{"formula": "TiPt3Si3Ge", "sg": "Pm", "case": "+1% strain applied along the [010] axis", "xc": "GGA-PBE", "density of states within about 0.2 eV of the Fermi level [states/eV per atom]": 0.546, "energy relative to the unstrained cell [meV/atom]": 0.497, "uniaxial stress, positive in tension [GPa]": 1.096}
{"formula": "WTiO4", "sg": "Cmmm", "xc": "PET-OMAD-S (machine-learned potential)", "bulk modulus [GPa]": 243}
{"formula": "wurtzite CuCl", "sg": "P63mc", "xc": "GGA-PBEsol", "lowest optical phonon at the zone centre (negative if imaginary) [cm⁻¹]": 39.91}
{"formula": "Ga2AsSb", "sg": "R3m", "xc": "CHGNet 0.3.0 (machine-learned potential)", "volume [Å³/atom]": 26.6}
{"formula": "Mg2SnSiSb4", "sg": "I-4", "xc": "PBE0", "calculated smallest direct gap [eV]": 2.037}
{"formula": "Al3NPAs", "sg": "Imm2", "xc": "GGA-PBEsol", "lowest optical phonon at the zone centre (negative if imaginary) [cm⁻¹]": 95.87}
{"formula": "Li3Cr2Zn3", "sg": "P4mm", "case": "(001) plane strained biaxially by +1%", "xc": "LDA", "density of states within about 0.2 eV of the Fermi level [states/eV per atom]": 0.533, "spin polarisation near the Fermi level [%]": -17.57, "largest spin moment on one atom [μB]": 3.788}
{"formula": "ordered Sc2Se1.5Te1.5", "sg": "Pm", "xc": "PBE+D3(BJ)", "density [g/cm³]": 5.766, "mean distance to the nearest neighbour [Å]": 2.794, "lattice constant a [Å]": 10.89, "lattice constant b [Å]": 3.841, "lattice constant c [Å]": 11.01, "β of the conventional cell [°]": 90.36}
{"formula": "Sc2GaAlO6", "sg": "R3", "xc": "GGA-PBEsol", "volume [Å³/atom]": 10.3}
{"formula": "NaNbO3", "sg": "R3m", "xc": "PET-MAD-S 1.6 (machine-learned potential)", "lowest optical phonon at the zone centre (negative if imaginary) [cm⁻¹]": 94.30}
{"formula": "Sr2TiSnO6", "sg": "P4/m", "xc": "PW91", "remark": "doubtful: it includes the strain energy of another functional's geometry", "formation energy [eV/atom]": -2.77}
{"formula": "ZnAl6SnN8", "sg": "Pm", "case": "[010] axis strained by -4.5%, remaining dimensions unchanged", "xc": "SevenNet-l3i5 (machine-learned potential)", "energy relative to the unstrained cell [meV/atom]": 23.73, "uniaxial stress, positive in tension [GPa]": -15.44}
{"formula": "HfMoN2", "sg": "P-6m2", "case": "(0001) plane strained biaxially by -2%", "xc": "r²SCAN", "remark": "without LO-TO splitting", "highest zone-center phonon [cm-1]": 564}
{"formula": "Mn3Ni2AgP3", "sg": "Amm2", "case": "(001)-plane biaxial strain: +1.6%, cell clamped out of plane", "xc": "LDA", "density of states within about 0.2 eV of the Fermi level [states/eV per atom]": 0.697, "spin polarisation near the Fermi level [%]": -31.65, "largest spin moment on one atom [μB]": 2.304}
{"formula": "Lu2Te3", "sg": "R-3c", "xc": "GGA-PBEsol", "volume [Å³/atom]": 32.6}
{"formula": "Gd2CuO4", "sg": "P21/c", "xc": "PBE+U", "lattice constant a [Å]": 6.630, "lattice constant b [Å]": 5.554, "lattice constant c [Å]": 5.551, "β of the conventional cell [°]": 114.1}
{"formula": "Ge2N2O", "sg": "Imm2", "case": "+3% uniaxial strain along [010]", "xc": "PBE+D3", "hole mass (harmonic mean over directions) [m_e]": 1.453, "energy relative to the unstrained cell [meV/atom]": 5.556, "uniaxial stress, positive in tension [GPa]": 4.279}
{"formula": "merenskyite (PdTe2)", "xc": "GGA-PBE", "lowest optical phonon at the zone centre (negative if imaginary) [cm⁻¹]": 73.45}
{"formula": "Pb2HfTiO6", "sg": "P4/mmm", "case": "at 1.5 GPa", "xc": "WC", "calculated band gap [eV]": 1.63}
{"formula": "cubic perovskite BaTiO3", "xc": "PET-OMat-S (machine-learned potential)", "volume [Å³/atom]": 13.1, "experimental value": "volume = 12.86 Å³/atom (diffraction)"}
{"formula": "Fe3CoB4", "sg": "Pm", "case": "-2% strain applied along the [001] axis", "xc": "GGA-PBEsol", "calculated band gap [eV]": 0.00}
{"formula": "Re2MoO9", "sg": "Cmmm", "xc": "LAK", "remark": "doubtful", "density of states within about 0.4 eV of the Fermi level [states/eV per atom]": 0.287}
{"formula": "Mg4SSeTe2", "sg": "Amm2", "xc": "PET-OMAD-S (machine-learned potential)", "volume [Å³/atom]": 28.5}
{"formula": "YInTaNbO8", "sg": "P2", "xc": "r²SCAN", "mean distance from the In site to its 6 nearest neighbours [Å]": 2.194}